| formula | symmetry | case | theory | remark | result | experiment |
|---|---|---|---|---|---|---|
| Mn₃AlTe₆ | Pm, no. 6 | - | SevenNet-0 (machine-learned potential) | - | lowest optical-branch frequency at the BZ center (negative for an imaginary mode) 17.40 cm^-1 | - |
| NbPtAl | P-62m | - | PET-OMAD-S (machine-learned potential) | - | formation energy per atom -0.65 eV atom⁻¹ | - |
| AlSe | Pnnm, no. 58 | - | WC | - | calculated E_g^dir 1.639 eV | - |
| MgTiCl₆ | R3̄, no. 148 | - | HSE06 | - | strong-absorption edge at α = 10 × 10⁴ cm⁻¹ 3.410 eV; spectral reflectance at 589 nm 13.35 %; refractive index at a wavelength of 589 nm 2.151; extinction coefficient k at 589 nm 0.000; refractive index at a wavelength of 193 nm 1.395; extinction coefficient k at 193 nm 0.554 | - |
| Mn2NiIn3 | P4/mmm | - | LAK | doubtful: it includes the strain energy of another functional's geometry | formation energy per atom 0.04 eV atom⁻¹ | - |
| C₈H₆F₄ | P1̄, no. 2 | - | EV93 | - | calculated E_g^dir 3.970 eV | - |
| Nb₂Se₃ | P2₁/m, no. 11 | applied [001]–[010] shear of +4.5% | GFN1-xTB (tight binding) | - | calculated energy band gap 0.00 eV | unstrained Nb2Se3 (P21/m): band gap = 0 eV (a metal, no gap) |
| Ag₅Sn₂ | P1̄, no. 2 | +1.6% (010) biaxial strain | r2SCAN | - | lattice constant a 5.211 angstrom; unit cell dimension b 5.056 angstrom; c lattice constant 5.521 angstrom; mass density 9.365 g/cm3; average nearest-neighbor distance ⟨d_NN⟩ 2.895 angstrom; minimum distance from Ag to its nearest neighbors 2.887 angstrom | - |
| Ti3GaC | Pm-3m | -3% biaxial strain in the (001) plane | HSEsol+SOC | - | DOS within ~0.2 eV of E_F 0.441 states/eV per atom; total energy per atom referenced to zero strain 36.44 meV per atom; mean in-plane stress σ_∥ (positive = tensile) -15.04 GPa | - |
| AuIn₃P₂Te₂ | P4̄m2, no. 115 | - | CAM-B3LYP | - | calculated E_g^dir 2.679 eV | - |
| Ag₃Pd₅ | Cm, no. 8 | - | PBEsol | - | DOS within ~0.2 eV of E_F 0.936 states/eV per atom; configurational energy (Imm2 ordering taken as zero) -5.395 meV per atom | - |
| TiHf2S6 | P-31m | - | r2SCAN+rVV10 | - | cell volume per atom 21.3 Å3/atom | - |